According to vdW-DF-cx, CuCo (R-3m) (on the lattice of RhCo) has a magnetic moment of 0.82 μB/atom.
According to PET-OMat-S (machine-learned potential), YbSnWO6 (P4mm) has a volume of 14.0 Å³/atom.
According to AM05, orthorhombic Ba₈Sb₂AsP (Amm2, #38) has a formation energy of -0.91 eV/atom.
At the AM05 level, rhombohedral TiPd (R3̄m, #166) shows a formation energy of -0.36 eV/atom.
At the LDA level, orthorhombic PbZrO₃ (lead zirconate) (Amm2, #38) shows a hole mass (harmonic mean over directions) of 0.540 m_e.
At the MACE-MPA-0 (machine-learned potential) level, tetragonal Sr₂HfSnO₆ (I4/m, #87) shows a lowest optical phonon at the zone centre (negative if imaginary) of -75.24 cm⁻¹.
At the PBE level, rhombohedral Nb₂CSi (R3̄m, #166) shows a density of states within about 0.2 eV of the Fermi level of 0.682 states/eV per atom and a mean Fermi velocity of 4.681 10⁵ m/s.
At the PBEsol level, monoclinic LiGaSiO₄ (C2/m, #12) (at 12 GPa) shows a lattice constant a of 9.646 Å, a lattice constant b of 5.462 Å, a lattice constant c of 4.665 Å, a density of 4.561 g/cm³, a mean distance to the nearest neighbour of 1.714 Å and a shortest distance from O to its first shell of neighbours of 1.598 Å.
According to LDA, rhombohedral HgZnSe₂ (R3m, #160) has a volume of 24.3 Å³/atom.
According to PBE+U, tetragonal Ba₂VGe₂O₈ (P4bm, #100) has a formation energy of -2.68 eV/atom.
At the PBEsol level, α-lithium iron phosphate (remark: not the ground state) shows a longest distance from P to its first shell of neighbours of 1.569 Å.
According to SCAN, rhombohedral GaAl₃O₆ (R32, #155) (R32 order with 38% unlike pairs) (remark: doubtful: it includes the strain energy of another functional's geometry) has a formation energy of -3.08 eV/atom.
According to PBE+D3(BJ), tetragonal NbF₅ (niobium pentafluoride) (I4/m, #87) (on the lattice of BiF5) has an elastic constant C33 of 122.4 GPa, an elastic constant C44 of 12.75 GPa and a Poisson's ratio (Hill average) of 0.128.
As measured, BAs (cubic, F-43m) has a bulk modulus of 142 GPa (single crystal). According to LDA, BAs (P63/mmc) has a bulk modulus of 63 GPa.
According to PBE, rhombohedral AgAl (R3̄m, #166) has a density of states within about 0.2 eV of the Fermi level of 0.352 states/eV per atom and a mean Fermi velocity of 9.757 10⁵ m/s.
According to rev-vdW-DF2, hexagonal B₂NAs (P6̄m2, #187) has a volume of 13.6 Å³/atom.
At the PBEsol level, hexagonal AgCuAl₆ (P6̄m2, #187) (at 2.5 GPa) shows a volume of 16.2 Å³/atom.
According to HSE06@PBE, orthorhombic Ga₂AlSb₃ (Imm2, #44) (-1% uniaxial strain along [100]) (remark: doubtful: the k-mesh, or the interpolation on it, may be too coarse) has a calculated band gap of 1.20 eV.
According to PBE, trigonal CaMn₂As₂ (P3̄m1, #164) (+1% biaxial strain in the (0001) plane) (remark: doubtful) has a density of states within about 0.2 eV of the Fermi level of 0.217 states/eV per atom.
As measured, Rb2Se3 (Cmc21) has a = 7.856, b = 10.858, c = 7.977 Å (crystal structure determination, on the paper's own axes). At the PBEsol level, orthorhombic Rb₂Se₃ (Cmc2₁, #36) shows a density of 4.204 g/cm³, a mean distance to the nearest neighbour of 2.804 Å, a lattice constant a of 7.598 Å, a lattice constant b of 10.98 Å, a lattice constant c of 7.720 Å and a mean distance from the Rb site to its first shell of neighbours of 3.549 Å.
At the PBE level, monoclinic W₃Ge₂Si₄ (Cm, #8) (+2.25% biaxial strain in the (100) plane) (remark: doubtful) shows a density of states within about 0.2 eV of the Fermi level of 0.154 states/eV per atom.
According to PET-OMat-S (machine-learned potential), trigonal InGa₂Sb₃ (P3m1, #156) has a shear modulus (Hill average) of 21.85 GPa, a Young's modulus (Hill average) of 55.34 GPa, an elastic constant C11 of 70.99 GPa, an elastic constant C12 of 25.02 GPa, an elastic constant C13 of 20.69 GPa and an elastic constant C33 of 80.64 GPa.
At the r2SCAN+rVV10 level, hexagonal AgC₆ (P6/mmm, #191) shows a volume of 13.1 Å³/atom.
According to SevenNet-0 (machine-learned potential), tetragonal Sr₂MgPb₂O₇ (P4̄2₁m, #113) has a formation energy of -1.81 eV/atom.